Q: What does Tersoff (force field) give for ZnO [R3m] (-3% biaxial strain in the (10-10) plane)?
A: The volume is 11.5 Å³/atom.
In experiments on unstrained ZnO (P63mc), the volume is 11.90 Å³/atom (293 K, diffraction).

Q: What does PET-OMat-S+D3(BJ) (machine-learned potential) give for Ga4TeSe3 [Cm, monoclinic] (uniaxial [010] strain of +0.8%)?
A: The volume is 26.1 Å³/atom.

Q: What does hybrid DFT (HSE06) give for Li6PO5F [F-43m]?
A: The volume is 10.2 Å³/atom.

Task: estimate the r2SCAN+rVV10 result for Nb8Fe [Fmmm, orthorhombic] (under 2 GPa).
Answer: volume 16.8 Å³/atom

Task: estimate the DFT (r2SCAN) result for SrPd2SnP [I4mm, tetragonal] (-2.4% isotropic strain within the (001) plane).
Answer: volume 20.3 Å³/atom

Task: estimate the DFT-PBEsol result for Sr2Ir2GeSi [P4mm].
Answer: volume 23.3 Å³/atom

Q: What does PET-OMat-S (machine-learned potential) give for AgMnAuAsTe4 [I-4, tetragonal]?
A: The volume is 31.9 Å³/atom.

Task: estimate the DFT-PBEsol result for Sn2CuTe2F2 [P-4m2, tetragonal].
Answer: volume 21.1 Å³/atom

Q: What does DFT-PBEsol give for NaAuO2 [Cmcm, orthorhombic]?
A: The volume is 14.9 Å³/atom.

Task: estimate the DFT-PBEsol result for lacunar spinel Nb4GaS8.
Answer: volume 18.7 Å³/atom
When it is measured, the volume is 19.15 Å³/atom (50 K, diffraction).

Q: What does DFT-PBEsol give for TaMo4 [C2/m, monoclinic]?
A: The volume is 15.7 Å³/atom.

Q: What does rVV10 give for C7H4BrNO [P2_1, monoclinic]?
A: The volume is 11.3 Å³/atom.
In experiments on it, the volume is 11.71 Å³/atom (100 K, diffraction).

Q: What does DFT-PBEsol give for BaRh3Zn2 [P6/mmm, hexagonal] (-1.2% isotropic strain within the (0001) plane)?
A: The volume is 17.5 Å³/atom.

Q: What does PET-MAD-S 1.6 (machine-learned potential) give for In2Ga2Al3P7 [R3m, rhombohedral]?
A: The volume is 21.9 Å³/atom.

Q: What does SevenNet-0 (machine-learned potential) give for MgTi3Pt4 [R-3m, rhombohedral]?
A: The volume is 16.4 Å³/atom.

Q: What does r2SCAN+D3(BJ) give for Sb2Te3 [R-3m]?
A: The volume is 31.5 Å³/atom.

Q: What does DFT-PBEsol give for Lu2S3 [Pnma, orthorhombic] (uniaxial [001] strain of +1%)?
A: The volume is 19.7 Å³/atom.

Task: estimate the MACE-MPA-0 (machine-learned potential) result for HfRhPb [Pnma, orthorhombic].
Answer: volume 20.8 Å³/atom

Task: estimate the rVV10 result for V2Sn2S7Se [P3m1, trigonal] (under 1 GPa).
Answer: volume 20.8 Å³/atom

Q: What does DFT (r2SCAN) give for Pb2SnS3 [Pmmn, orthorhombic] (+1% isotropic strain within the (001) plane)?
A: The volume is 27.0 Å³/atom.

Task: estimate the optB88-vdW result for Cs2CrBr6 [Fm-3m, cubic] (uniaxial [110] strain of +3%).
Answer: volume 31.8 Å³/atom

Q: What does PET-OMat-S (machine-learned potential) give for Au8Cd3 [C2/m, monoclinic]?
A: The volume is 18.7 Å³/atom.

Task: estimate the hybrid DFT (HSE06) result for Na2Zn2BiAs [P-4m2, tetragonal].
Answer: volume 23.8 Å³/atom

Q: What does DFT (r2SCAN) give for Ag2CdSnSe3Te [Ama2]?
A: The volume is 29.6 Å³/atom.